First-principles data

With PBE, we obtain for ordered CdS0.5Se0.5 (#8) a shortest distance from Se to its first shell of neighbours of 2.648 Å and a longest distance from Se to its first shell of neighbours of 2.674 Å.
Calculations on K4CrPtF12 (R-3m) with PBE (remark: doubtful) yield a density of states within about 0.4 eV of the Fermi level of 0.218 states/eV per atom and a spin polarisation near the Fermi level of 97.59 %.
Calculations on TaTiN (P31m) with r2SCAN yield a volume of 13 Å³ per atom.
Calculations on δ′-NbN with PW91 yield a density of states within about 0.2 eV of the Fermi level of 0.200 states/eV per atom.
With WC, we obtain for InF3 (#225) (on the lattice of BiF3) a density of states within about 0.2 eV of the Fermi level of 0.057 states/eV per atom.
Calculations on HfSiO4 (Cmmm) with HSE06 yield a computed smallest direct gap of 3.561 eV.
With PET-MAD-S 1.6 (machine-learned potential), we obtain for ordered In0.5Ga0.5Te (#23) (-4.5% biaxial strain in the (001) plane) a volume of 30 Å³ per atom.
Calculations on ordered AlSe0.75S0.25 (#156) (-1% biaxial strain in the (0001) plane) with PET-OMAD-S+D3(BJ) (machine-learned potential) yield an energy relative to the unstrained cell of 1.637 meV/atom and a mean in-plane stress, positive in tension of -1.218 GPa.
With r2SCAN, we obtain for ordered Sn0.25Ge0.375Si0.375 (#8) (-0.8% uniaxial strain along [001]) a longest distance from Sn to its first shell of neighbours of 2.705 Å.
With PBE+D3, we obtain for Al3PAs2 (#44) (-1.5% uniaxial strain along [010]) a mean electron effective mass of 0.32 electron masses.
Calculations on Ru2IrNi (#25) (+0.5% uniaxial strain along [100]) with PBEsol yield a density of states within about 0.2 eV of the Fermi level of 1.180 states/eV per atom, a mean Fermi velocity of 3.125 10⁵ m/s, an energy relative to the unstrained cell of 0.373 meV/atom and a uniaxial stress, positive in tension of 2.075 GPa.
Calculations on HfZr2N3 (Immm) (-1% biaxial strain in the (100) plane) with r2SCAN yield a lattice constant a of 3.249 Å, a lattice constant b of 4.517 Å, a lattice constant c of 9.604 Å, a density of 9.494 g/cm³, a mean distance to the nearest neighbour of 2.251 Å and a shortest distance from N to its first shell of neighbours of 2.243 Å.
With PBE, we obtain for Au2PdInSn4 (Pmn21) (at 0.5 GPa) a density of states within about 0.4 eV of the Fermi level of 0.413 states/eV per atom.
Calculations on SiPb (#119) with RPBE (remark: doubtful: it includes the strain energy of another functional's geometry) yield a formation energy of 0.6 eV per atom.
With PET-OMat-S (machine-learned potential), we obtain for BiS2 (#205) (remark: doubtful: it includes the strain energy of another functional's geometry) an energy relative to the C2/m structure of 271.2 meV/atom.
Calculations on HgZnSe2 (P3m1) (+1.6% biaxial strain in the (10-10) plane) with r2SCAN yield an energy relative to the unstrained cell of 3.466 meV/atom and a mean in-plane stress, positive in tension of 1.396 GPa.
Calculations on SnGeSi2O8 (Pmmm) (+3% biaxial strain in the (001) plane) with PBEsol yield a computed smallest direct gap of 1.323 eV.
With PBEsol, we obtain for PbSnNSb (#156) (on the lattice of PbZrNSb) a density of states within about 0.2 eV of the Fermi level of 0.332 states/eV per atom and a mean Fermi velocity of 9.858 10⁵ m/s.
Experiment gives Nb2O5 (C2/c) a volume of 11.91 Å³/atom (diffraction). With PBEsol, we obtain for Nb2O5 (I4/mmm) a volume of 19 Å³ per atom.
With PBEsol, we obtain for In3Ga2AlAs6 (#115) a lowest optical phonon at the zone centre (negative if imaginary) of 42.53 cm⁻¹.
Calculations on L12 Pt3Sn with r2SCAN yield a lowest optical phonon at the zone centre (negative if imaginary) of 86.97 cm⁻¹.
With PBEsol, we obtain for ScMoAs2 (#187) (at 7.5 GPa) a volume of 17 Å³ per atom.
Calculations on a 2D form of ZrMoS4 (+1% biaxial strain in its plane) with RPBE yield a work function of 6.1 eV.
Experiment gives BaTiO3 (R3m) a volume of 12.84 Å³/atom (diffraction). Calculations on rhombohedral BaTiO3 with r2SCAN yield a volume of 13 Å³ per atom.
With PBE, we obtain for Pb6S5Se (#164) (+4.5% biaxial strain in the (0001) plane) a volume of 29 Å³ per atom.
Calculations on a sheet of Sc2Se2Te (+1.2% biaxial strain in its plane) with PBEsol yield a mean distance to the nearest neighbour of 2.687 Å, a height between the outermost atoms of 6.358 Å, a shortest distance from Se to its first shell of neighbours of 2.606 Å and a longest distance from Se to its first shell of neighbours of 2.606 Å.
With HSE06, we obtain for Pb3ZrNb2O9 (#99) a computed band gap of 0.0 eV.
Calculations on a 2D form of TaMoS2Se2 with PBEsol yield a mean distance to the nearest neighbour of 2.468 Å, a height between the outermost atoms of 3.486 Å, a lattice constant a of 3.267 Å, a lattice constant b of 5.658 Å and a mean distance from the Mo site to its 6 nearest neighbours of 2.463 Å.
With PBEsol, we obtain for CsRbMnH6 (#216) a shear modulus (Hill average) of 6.07 GPa, a Young's modulus (Hill average) of 15.84 GPa, an elastic constant C11 of 22.08 GPa, an elastic constant C12 of 9.31 GPa, an elastic constant C44 of 5.86 GPa and a largest spin moment on one atom of 3.065 μB.
With r2SCAN, we obtain for InGa3P4 (P3m1) a shear modulus (Hill average) of 48.77 GPa, a Young's modulus (Hill average) of 121.7 GPa, an elastic constant C11 of 149.3 GPa, an elastic constant C12 of 50.36 GPa and an elastic constant C13 of 35.55 GPa.
With PBEsol, we obtain for BaHfIr6Si4 (P6/mmm) a density of 13.48 g/cm³, a mean distance to the nearest neighbour of 2.537 Å, a lattice constant a of 5.531 Å, a lattice constant c of 7.356 Å and a mean distance from the Hf site to its 20 nearest neighbours of 3.297 Å.
With r2SCAN, we obtain for YLaSi2O7 (C2) (on the lattice of YLuSi2O7) a mean electron effective mass of 0.61 electron masses.